* Na<sub>2</sub>CuAs (Cmcm), +2% uniaxial strain parallel to [001]: r²SCANh cell volume per atom 20.9 Å³ per atom
* ordered Sn<sub>0.375</sub>Si<sub>0.125</sub>Ge<sub>0.5</sub> (Cm), +1.5% uniaxial strain parallel to [001]: PBEsol cell volume per atom 27.0 Å³ per atom
* RbSi (P3m1): r²SCAN+D4 cell volume per atom 36.7 Å³ per atom; vs experiment: RbSi (P-43n): volume 34.66 Å³/atom (293 K, diffraction)
* Ni<sub>2</sub>In (Fd-3m): SevenNet-0 (machine-learned potential) cell volume per atom 14.0 Å³ per atom; vs experiment: Ni2In (P63/mmc): volume 13.56 Å³/atom (diffraction)
* GaAl<sub>3</sub>As<sub>3</sub>Sb (Cm): HSE06 cell volume per atom 24.4 Å³ per atom
* CoV (Pm-3m): MACE-MPA-0 (machine-learned potential) cell volume per atom 12.0 Å³ per atom
* CdSnPAs (I212121), +2% biaxial strain in the (100) plane: PET-OMAD-S (machine-learned potential) cell volume per atom 26.8 Å³ per atom
* Ge<sub>9</sub>C (R3m): PET-OMAD-S (machine-learned potential) cell volume per atom 20.5 Å³ per atom
* beta-cristobalite SiO2 (I-42d): PBEsol cell volume per atom 15.2 Å³ per atom; vs experiment: SiO2 (P3221): volume 12.54 Å³/atom (diffraction)
* NiAs-type AlAs (P6<sub>3</sub>/mmc), +2.4% (0001) biaxial strain: GFN1-xTB (tight binding) (remark: doubtful: it relaxed to a cell whose proportions differ from the given one's by over 8%) cell volume per atom 17.3 Å³ per atom; vs experiment: unstrained AlAs (F-43m): volume 22.67 Å³/atom (diffraction)
* Fr<sub>2</sub>Au<sub>2</sub>SeS (Amm2): r²SCAN+rVV10 cell volume per atom 35.3 Å³ per atom
* ordered Sn<sub>2</sub>Se<sub>0.5</sub>S<sub>2.5</sub> (Pm): rVV10 cell volume per atom 24.6 Å³ per atom
* ordered Mg<sub>0.5</sub>Cd<sub>0.5</sub>Se (I4<sub>1</sub>/amd): HSE06 cell volume per atom 21.8 Å³ per atom
* SrAgCuSi2 (I-4m2): LDA cell volume per atom 17.8 Å³ per atom
* Cu1 Li1 Mg2 O8 V2 (Amm2): MS0 cell volume per atom 10.9 Å³ per atom
* rhombohedral alite (Ca<sub>3</sub>SiO<sub>5</sub>), -3.6% (10-10) biaxial strain: PBEsol cell volume per atom 12.9 Å³ per atom; vs experiment: unstrained Ca3SiO5 (R3m): volume 13.10 Å³/atom (diffraction)